Computed values

| crystal | experiment | theory | mean atomic volume [A^3/atom] |
|---|---|---|---|
| gamma-caesium lead triiodide | volume = 44.39 Å³/atom (293 K, diffraction) | revPBE | 53.7 |